DFT results

Crystal  Space group  System  Method  V/N [Å^3/atom]  experiment
rhombohedral TaVMoC2  R3m  -  GGA-PBE  11.6  -
orthorhombic ordered Ga0.25Al0.75As  Pmm2  -  GFN1-xTB (tight binding)  22.2  -
monoclinic InGa3AlN5  Cm  +3% uniaxial strain along [100]  GFN1-xTB (tight binding)  13.7  -
MgCu4S5  I-4  -  r²SCAN  18.3  -
tetragonal erbium niobate  I-4m2  -  SevenNet-l3i5 (machine-learned potential)  15.0  -
rocksalt lead(II) selenide  Fm-3m  at 2 GPa  r²SCAN  28.4  PbSe (Fm-3m) at ambient pressure: volume = 28.45 Å³/atom (120 K, diffraction)
L12 FePd3  Pm-3m  +2.4% biaxial strain in the (110) plane  GGA-PBEsol  14.4  -
TiMo3N4  P2/m  -1.6% biaxial strain in the (100) plane  MACE-MPA-0 (machine-learned potential)  9.8  -
rhombohedral Hf6NbC4N3  R3m  -  PET-OMAD-S (machine-learned potential)  11.8  -
monoclinic VWSi4  C2/m  -  LDA  12.8  -
trigonal In2Ga2SSe3  P3m1  -2% uniaxial strain along [11-20]  SevenNet-0+D3(BJ) (machine-learned potential)  26.2  -
hexagonal diplatinum silicide  P63/mmc  at 16 GPa  GGA-PBEsol  13.6  Pt2Si (I4/mmm) at ambient pressure: volume = 15.49 Å³/atom (diffraction)
VNbC2  P-6m2  -  GGA-PBE  10.5  -
zincblende gallium(III) arsenide  -  +0.75% biaxial strain in the (001) plane  Tersoff (force field)  22.8  unstrained GaAs (F-43m): volume = 22.59 Å³/atom (diffraction)
orthorhombic InB6N7  Fmm2  -  GFN1-xTB (tight binding)  10.3  -
Nb2C  Pnma  -0.8% uniaxial strain along [010]  MACE-MPA-0 (machine-learned potential)  14.0  -
tetragonal HfTaN2  P4/mmm  -  GGA-PBEsol  10.9  -
tetragonal YPd2Si2  I4/mmm  -  GGA-PBEsol  16.6  -
Ga2B4N5As  P3m1  at 0.5 GPa  PBE+D3(BJ)  10.7  -
rhombohedral HfTiC  R3m  -  PET-OMAD-S (machine-learned potential)  14.5  -
orthorhombic LuGaGe  Imma  -  MACE-MPA-0 (machine-learned potential)  19.7  -
Al3InAs4  P-43m  -1% uniaxial strain along [110]  PBE+D3  24.3  -
monoclinic ordered PtGe0.25Si0.75  Pm  +2.4% uniaxial strain along [100]  GGA-PBE  15.9  -
ZnCu2  I4/mmm  +2% biaxial strain in the (001) plane  GGA-PBE  12.7  -